BeVO2(AsO4) (P1)
functional: G0W0 with the Bethe-Salpeter equation (from r2SCAN)
computed optical bandgap at the G0W0/BSE level: 3.65 eV
G0W0-BSE energy of the first direct exciton: 3.66 eV
computed binding energy of the exciton associated with the optical gap: 2.27 eV

Li₂TiSiO₅ (#129)
functional: G0W0 with the Bethe-Salpeter equation (from r2SCAN)
remark: estimated for the indirect exciton, with the direct one at 5.12 eV
computed optical bandgap at the G0W0/BSE level: 4.77 eV

BaMgAsH (#31)
functional: G0W0 with the Wannier-Mott model (from r2SCAN)
remark: with the Wannier-Mott model standing in for that equation, estimated for the indirect exciton, with the direct one at 2.95 eV
computed optical bandgap at the G0W0/BSE level: 2.64 eV

Ba₂ZrSnO₆ (#225)
functional: G0W0 with the Bethe-Salpeter equation (from r2SCAN)
computed optical bandgap at the G0W0/BSE level: 5.73 eV
G0W0-BSE energy of the first direct exciton: 5.79 eV
computed binding energy of the exciton associated with the optical gap: 0.64 eV
observed: BaZr0.5Sn0.5O3 (alloy, Pm-3m): band gap = 4.2 eV (UV-vis diffuse reflectance at room temperature)

Na₃TaTe₄ (#215)
functional: G0W0 with the Bethe-Salpeter equation (from r2SCAN)
remark: estimated for the indirect exciton, with the direct one at 2.18 eV
computed optical bandgap at the G0W0/BSE level: 1.99 eV

LiZn₂InSe₄ (#31)
functional: G0W0 with the Wannier-Mott model (from r2SCAN)
remark: with the Wannier-Mott model standing in for that equation
computed optical bandgap at the G0W0/BSE level: 2.82 eV

NaZn₂InSe₄ (#166)
functional: G0W0 with the Wannier-Mott model (from r2SCAN)
remark: with the Wannier-Mott model standing in for that equation, estimated for the indirect exciton, with the direct one at 2.38 eV
computed optical bandgap at the G0W0/BSE level: 2.23 eV

Li₃TaS₄ (#121)
functional: G0W0 with the Bethe-Salpeter equation (from r2SCAN)
remark: estimated for the indirect exciton, with the direct one at 3.60 eV
computed optical bandgap at the G0W0/BSE level: 3.41 eV

BaSi₂O₅ (#31)
functional: G0W0 with the Bethe-Salpeter equation (from r2SCAN)
remark: estimated for the indirect exciton, with the direct one at 7.21 eV
computed optical bandgap at the G0W0/BSE level: 7.04 eV

AlCl₃ (#12)
functional: G0W0 with the Bethe-Salpeter equation (from r2SCAN)
computed optical bandgap at the G0W0/BSE level: 6.95 eV
G0W0-BSE energy of the first direct exciton: 7.04 eV
computed binding energy of the exciton associated with the optical gap: 1.41 eV

ZrSnCl6 (R-3)
functional: G0W0 with the Bethe-Salpeter equation (from r2SCAN)
remark: estimated for the indirect exciton, with the direct one at 3.71 eV
computed optical bandgap at the G0W0/BSE level: 3.60 eV

LiBO2 (P41212)
functional: G0W0 with the Bethe-Salpeter equation (from r2SCAN)
computed optical bandgap at the G0W0/BSE level: 10.11 eV
G0W0-BSE energy of the first direct exciton: 10.11 eV
computed binding energy of the exciton associated with the optical gap: 1.08 eV
observed: LiBO2 (P21/c): optical gap = 7.56 eV (vacuum-UV transmission cutoff)

NaLaS₂ (#160)
functional: G0W0 with the Bethe-Salpeter equation (from r2SCAN)
remark: estimated for the indirect exciton, with the direct one at 3.80 eV
computed optical bandgap at the G0W0/BSE level: 3.48 eV

RbScO₂ (#166)
functional: G0W0 with the Bethe-Salpeter equation (from r2SCAN)
remark: estimated for the indirect exciton, with the direct one at 5.56 eV
computed optical bandgap at the G0W0/BSE level: 5.15 eV

half-Heusler LiZnN
functional: G0W0 with the Wannier-Mott model (from r2SCAN)
remark: with the Wannier-Mott model standing in for that equation
computed optical bandgap at the G0W0/BSE level: 1.95 eV
observed: band gap = 1.98 eV (photoacoustic spectroscopy)

YVO4 (I41/amd)
functional: G0W0 with the Bethe-Salpeter equation (from r2SCAN)
computed optical bandgap at the G0W0/BSE level: 4.13 eV
G0W0-BSE energy of the first direct exciton: 4.13 eV
computed binding energy of the exciton associated with the optical gap: 1.03 eV
observed: band gap = 3.8 eV (zircon, single crystal, optical absorption and reflectance)

YAlO3 (Pnma)
functional: G0W0 with the Bethe-Salpeter equation (from r2SCAN)
computed optical bandgap at the G0W0/BSE level: 7.71 eV
G0W0-BSE energy of the first direct exciton: 7.71 eV
computed binding energy of the exciton associated with the optical gap: 0.66 eV

AlBO₃ (#15)
functional: G0W0 with the Bethe-Salpeter equation (from r2SCAN)
remark: estimated for the indirect exciton, with the direct one at 9.74 eV
computed optical bandgap at the G0W0/BSE level: 9.49 eV

Na₆P₄O₁₀·4H₂O (#2)
functional: G0W0 with the Bethe-Salpeter equation (from r2SCAN)
computed optical bandgap at the G0W0/BSE level: 4.48 eV
G0W0-BSE energy of the first direct exciton: 4.48 eV
computed binding energy of the exciton associated with the optical gap: 2.15 eV

TlLaSe₂ (#166)
functional: G0W0 with the Wannier-Mott model (from r2SCAN)
remark: estimated for the indirect exciton, with the direct one at 2.90 eV, and with the binding by the Wannier-Mott model
computed optical bandgap at the G0W0/BSE level: 2.36 eV

BaGeN₂ (#64)
functional: G0W0 with the Wannier-Mott model (from r2SCAN)
remark: with the binding by the Wannier-Mott model
computed optical bandgap at the G0W0/BSE level: 3.57 eV

NaPF6 (R-3)
functional: G0W0 with the Bethe-Salpeter equation (from r2SCAN)
computed optical bandgap at the G0W0/BSE level: 11.09 eV
G0W0-BSE energy of the first direct exciton: 11.17 eV
computed binding energy of the exciton associated with the optical gap: 2.56 eV

hexagonal perovskite Ba₅Nb₄O₁₅
functional: G0W0 with the Bethe-Salpeter equation (from r2SCAN)
computed optical bandgap at the G0W0/BSE level: 3.87 eV
G0W0-BSE energy of the first direct exciton: 3.87 eV
computed binding energy of the exciton associated with the optical gap: 0.63 eV
observed: band gap = 3.59 eV (powder, UV-vis diffuse reflectance)

cubic BaZrO₃
functional: G0W0 with the Bethe-Salpeter equation (from r2SCAN)
remark: estimated for the indirect exciton, with the direct one at 5.14 eV
computed optical bandgap at the G0W0/BSE level: 4.83 eV
observed: band gap = 5.0 eV (perovskite, powder, optical spectroscopy)